Simulation summary

Formula; Space group; expt.; Method; Bulk modulus B_0 [GPa]
Mg₃Al₃N₅; R3m, No. 160; -; r2SCAN meta-GGA; 161
CaAgNiReO₆; P2₁, No. 4; -; r2SCAN+U; 150
tetragonal rutile VO₂; -; VO2 (monoclinic M1, P21/c): bulk modulus = 194 GPa (single crystal, 300 K, single-crystal XRD equation of state); r2SCAN meta-GGA; 242
Cd4Mn5SbTe8; I-4m2; -; r2SCAN+rVV10; 42